r²SCAN gives Sn_Si (5-fold site) in tetragonal SrPdSi₃ (I4mm) (site fraction 1/27) a cell length a of 4.328 angstrom, a ⟨dNN⟩ (dopant site, 5-fold coordination) of 2.770 angstrom and a ΔV/V (per-atom volumes) of 1.613 %. r²SCAN predicts that tetragonal AgInS₂ has a cell length a of 5.897 angstrom and a cell parameter along the c axis of 11.33 angstrom. In experiments on it, a = 5.828, c = 11.19 Å (chalcopyrite, L.T., 298 K). r2SCAN+D3(BJ) predicts that TiMoSe4 (Cm) has a cell length a of 12.77 angstrom, a b-axis lattice constant of 3.364 angstrom and a cell parameter along the c axis of 5.912 angstrom. r²SCAN gives cubic PdSbF₆ (Fm3̄m) a cell length a of 8.435 angstrom, a calculated density of 3.787 g/cc, an avg. NN distance rNN of 1.970 angstrom and a shortest interatomic distance of 1.924 angstrom. r²SCAN predicts that C_N in hexagonal Sc₃AlN₂ (P6₃/mmc) (site fraction 1/16) has a cell length a of 3.204 angstrom, a cell parameter along the c axis of 19.75 angstrom, a ⟨dNN⟩ (dopant site, 6-fold coordination) of 2.245 angstrom and a ΔV/V (per-atom volumes) of 0.707 %. r²SCAN predicts that In_Ga (site 2 of 2) in tetragonal Ga₃AlP₄ (I4̄2m) (site fraction 1/15) has a cell length a of 5.481 angstrom, a cell parameter along the c axis of 10.96 angstrom, a ⟨dNN⟩ (dopant site, 4-fold coordination) of 2.515 angstrom and a ΔV/V (per-atom volumes) of 1.202 %. r²SCAN predicts that P_Sb in tetragonal Zr₄Bi₂Sb (I4̄2d) (site fraction 1/4) has a cell length a of 8.676 angstrom, a cell parameter along the c axis of 8.809 angstrom, a ⟨dNN⟩ (dopant site, 8-fold coordination) of 2.778 angstrom and a ΔV/V (per-atom volumes) of -1.624 %. GGA-PBEsol predicts that Ti_Mn (site 2 of 3) in rhombohedral VMn₃Se₆ (R3) (site fraction 1/9) (remark: not the ground state; doubtful) has a cell length a of 6.196 angstrom, a cell parameter along the c axis of 16.49 angstrom, a ⟨dNN⟩ (dopant site, 6-fold coordination) of 2.528 angstrom and a ΔV/V (per-atom volumes) of 2.279 %. r²SCAN gives Ru_Si in epsilon-FeSi (site fraction 1/16) (remark: doubtful: the cells may be in different spin or electronic states, so their differences needn't come from the stated change) a cell length a of 4.478 angstrom, a ⟨dNN⟩ (dopant site, 13-fold coordination) of 2.586 angstrom and a ΔV/V (per-atom volumes) of 5.161 %. r²SCAN predicts that Sb_Se (site 7 of 7) in a sheet of Sn₄SSe₇ (site fraction 1/21) has a cell length a of 3.795 angstrom, a b-axis lattice constant of 13.29 angstrom, an out-of-plane distance between the outermost atoms of 3.584 angstrom, a ⟨dNN⟩ (dopant site, 3-fold coordination) of 2.924 angstrom and a relative variation of the area per atom of 0.034 %. GGA-PBEsol predicts that MoCrC2 (P63/mmc) has a cell length a of 2.813 angstrom and a cell parameter along the c axis of 10.80 angstrom. r²SCAN predicts that Ta3WMo2 (P4/mmm) has a cell length a of 3.220 angstrom, a cell parameter along the c axis of 9.654 angstrom, a calculated density of 15.24 g/cc, an avg. NN distance rNN of 2.786 angstrom and a shortest interatomic distance of 2.783 angstrom. r²SCAN gives Mg3Y3CuZnAl (P-6) a cell length a of 7.477 angstrom and a cell parameter along the c axis of 4.196 angstrom. GGA-PBEsol predicts that Cr substituting for V in V4PS8 (F-43m) (1 in 8) has a cell length a of 9.424 angstrom, a ⟨dNN⟩ (dopant site, 9-fold coordination) of 2.441 angstrom and a ΔV/V (per-atom volumes) of -0.482 %. r²SCAN gives Cu_Ge in trigonal BaGa₂Ge₂ (P3̄m1) (16.7% Cu doping) a cell length a of 4.336 angstrom, a cell parameter along the c axis of 7.619 angstrom, a ⟨dNN⟩ (dopant site, 4-fold coordination) of 2.465 angstrom and a ΔV/V (per-atom volumes) of -0.075 %. r²SCAN gives Sc2InSe (R-3m) a cell length a of 3.692 angstrom, a cell parameter along the c axis of 22.85 angstrom, a calculated density of 5.239 g/cc, an avg. NN distance rNN of 2.781 angstrom and an In–neighbour distance averaged over the 6 closest atoms of 3.033 angstrom. GGA-PBEsol predicts that hexagonal SrRh₄Ga₆ (P6̄m2) has a cell length a of 7.354 angstrom and a cell parameter along the c axis of 3.850 angstrom. r²SCAN gives Sc5C (R-3m) a cell length a of 3.311 angstrom, a cell parameter along the c axis of 40.92 angstrom, a calculated density of 3.037 g/cc, an avg. NN distance rNN of 2.774 angstrom and a shortest interatomic distance of 2.273 angstrom. HSE06+D3 predicts that SiBiTe3 (R-3) has a cell length a of 7.280 angstrom, a cell parameter along the c axis of 22.02 angstrom, a calculated density of 6.109 g/cc, an avg. NN distance rNN of 2.599 angstrom and a mean interlayer spacing ⟨d⟩ of 7.342 angstrom. In experiments on it, a = 7.27, c = 21.343 Å (powder X-ray diffraction). r2SCAN+rVV10 predicts that orthorhombic CaInClBr₂ (Cmcm) has a cell length a of 4.207 angstrom, a b-axis lattice constant of 14.08 angstrom and a cell parameter along the c axis of 10.25 angstrom. GGA-PBEsol gives Al_Fe in tetragonal MnFe₂Co₂Ni₇ (P4/mmm) (site fraction 1/8) a cell length a of 3.479 angstrom, a cell parameter along the c axis of 10.59 angstrom, a ⟨dNN⟩ (dopant site, 12-fold coordination) of 2.487 angstrom and a ΔV/V (per-atom volumes) of 0.125 %. HSE gives orthorhombic Sn₂GeSiO₈ (Imm2) a cell length a of 6.417 angstrom, a b-axis lattice constant of 6.449 angstrom, a cell parameter along the c axis of 5.956 angstrom, a calculated density of 6.280 g/cc, an avg. NN distance rNN of 1.850 angstrom and a shortest interatomic distance of 1.754 angstrom. r2SCAN+D3(BJ) predicts that Bi_Ni in CdI2-type NiO₂ (site fraction 1/9) has a cell length a of 2.851 angstrom, a cell parameter along the c axis of 4.406 angstrom, a ⟨dNN⟩ (dopant site, 6-fold coordination) of 2.094 angstrom and a ΔV/V (per-atom volumes) of 5.976 %. r²SCAN gives Ta4IrCo (P4/mcc) a cell length a of 6.189 angstrom, a cell parameter along the c axis of 5.121 angstrom, a calculated density of 16.51 g/cc, an avg. NN distance rNN of 2.584 angstrom and a shortest interatomic distance of 2.560 angstrom. GGA-PBEsol predicts that tetragonal ZrCoGe (P4/nmm) has a cell length a of 3.785 angstrom, a cell parameter along the c axis of 6.386 angstrom, a calculated density of 8.088 g/cc, an avg. NN distance rNN of 2.511 angstrom and a Co–neighbour distance averaged over the 12 closest atoms of 2.622 angstrom. GGA-PBEsol gives Al_Ni in hexagonal GdNiP (P6₃/mmc) (site fraction 1/12) a cell length a of 3.884 angstrom, a cell parameter along the c axis of 15.55 angstrom, a ⟨dNN⟩ (dopant site, 3-fold coordination) of 2.331 angstrom and a ΔV/V (per-atom volumes) of 1.205 %. r²SCAN gives Ge_Si in tetragonal HfRh₄Zn₂Si (P4/mmm) (site fraction 1/4) a cell length a of 4.187 angstrom, a cell parameter along the c axis of 6.387 angstrom, a ⟨dNN⟩ (dopant site, 8-fold coordination) of 2.580 angstrom and a ΔV/V (per-atom volumes) of 0.565 %. r²SCAN gives LuMnRuSi2 (I-4m2) a cell length a of 3.933 angstrom, a cell parameter along the c axis of 10.20 angstrom, a calculated density of 8.148 g/cc, an avg. NN distance rNN of 2.516 angstrom and a Lu–neighbour distance averaged over the 16 closest atoms of 3.124 angstrom. HSE gives Se_Si in alpha-cristobalite SiO₂ (P4₁2₁2) (site fraction 1/8) a cell length a of 4.965 angstrom, a cell parameter along the c axis of 7.371 angstrom, a ⟨dNN⟩ (dopant site, 4-fold coordination) of 1.809 angstrom and a ΔV/V (per-atom volumes) of -0.358 %. r2SCAN+D3(BJ) predicts that monoclinic CuSe₂Cl (P2₁/c) has a cell length a of 7.676 angstrom, a b-axis lattice constant of 4.812 angstrom, a cell parameter along the c axis of 11.32 angstrom, a calculated density of 4.578 g/cc, an avg. NN distance rNN of 2.289 angstrom and a cell angle beta (conventional cell) of 116.9 deg. As measured, CuSe2Cl (P21/c) has a = 7.683, b = 4.625 Å (X-ray diffraction, on the paper's own axes). r²SCAN predicts that Mn_Ti (next to 1 Al, 12 Fe and 3 Ti) in trigonal Ti₃Fe₈Al (P3m1) (site fraction 1/9) (remark: doubtful) has a cell length a of 4.808 angstrom, a cell parameter along the c axis of 7.818 angstrom, a ⟨dNN⟩ (dopant site, 16-fold coordination) of 2.827 angstrom and a ΔV/V (per-atom volumes) of -0.335 %. r²SCAN gives LaPdAg2In4 (R-3m) a cell length a of 4.671 angstrom and a cell parameter along the c axis of 28.59 angstrom.